Calculated properties

DFT (PBEsol) predicts that NiAs-type MoN [No. 194] (+2.4% uniaxial strain along [0001], other dimensions held) has a density of states within about 0.2 eV of the Fermi level of 0.490 states/eV per atom, a mean Fermi velocity of 6.783 10⁵ m/s, an energy relative to the unstrained cell of 13.20 meV/atom and a uniaxial stress, positive in tension of 17.95 GPa.
PBE+D3(BJ) gives Si3C2Ge [Imm2] a density of states within about 0.2 eV of the Fermi level of 0.131 states/eV per atom.
DFT (PBEsol) predicts that rhombohedral AlP [No. 166] has a density of states within about 0.2 eV of the Fermi level of 0.432 states/eV per atom and a mean Fermi velocity of 14.27 10⁵ m/s.
DFT-LDA gives orthorhombic CoSnH3 [No. 63] (+3% uniaxial strain along [001]) a density of states within about 0.2 eV of the Fermi level of 0.337 states/eV per atom, an energy relative to the unstrained cell of 2.490 meV/atom and a uniaxial stress, positive in tension of 2.786 GPa.
WC predicts that monoclinic HfNb3Si3Ge [No. 6] (+0.5% uniaxial strain along [010]) has a density of states within about 0.2 eV of the Fermi level of 0.576 states/eV per atom.
DFT (PBEsol) predicts that beta′-ZnAg [No. 221] has a density of states within about 0.2 eV of the Fermi level of 0.240 states/eV per atom, a mean Fermi velocity of 14.13 10⁵ m/s, a shear modulus (Hill average) of 28.36 GPa, a Young's modulus (Hill average) of 78.68 GPa, an elastic constant C11 of 124.9 GPa and an elastic constant C12 of 112.3 GPa. Experiment gives ZnAg (Pm-3m) a C11 of 101.9 GPa (ultrasonic pulse-echo data of Matsuo 1980).
MS2 predicts that tetragonal BaFe2As2 (+3% biaxial strain in the (001) plane, other dimensions held) has a density of states within about 0.2 eV of the Fermi level of 0.610 states/eV per atom, an energy relative to the unstrained cell of 20.78 meV/atom and a mean in-plane stress, positive in tension of 5.515 GPa.
rev-vdW-DF2 gives 1T-TaSe2 (+1% biaxial strain in the (0001) plane) a density of states within about 0.2 eV of the Fermi level of 0.542 states/eV per atom, a mean Fermi velocity of 5.031 10⁵ m/s, an energy relative to the unstrained cell of 2.024 meV/atom and a mean in-plane stress, positive in tension of 1.494 GPa.
r2SCAN meta-GGA predicts that orthorhombic Ta3V [No. 65] (on the lattice of Ta3Nb) has a density of states within about 0.2 eV of the Fermi level of 1.458 states/eV per atom and a mean Fermi velocity of 3.835 10⁵ m/s.
rev-vdW-DF2 predicts that B33 CuZr (-3% biaxial strain in the (100) plane) has a density of states within about 0.2 eV of the Fermi level of 1.042 states/eV per atom, a mean Fermi velocity of 2.505 10⁵ m/s and a mean in-plane stress, positive in tension of -4.455 GPa.
DFT (PBE) predicts that orthorhombic Pt2TaSi [No. 26] has a density of states within about 0.2 eV of the Fermi level of 0.487 states/eV per atom.
DFT (PBE) gives cubic MgAgZnSb [No. 216] a density of states within about 0.2 eV of the Fermi level of 0.338 states/eV per atom and a mean Fermi velocity of 9.344 10⁵ m/s.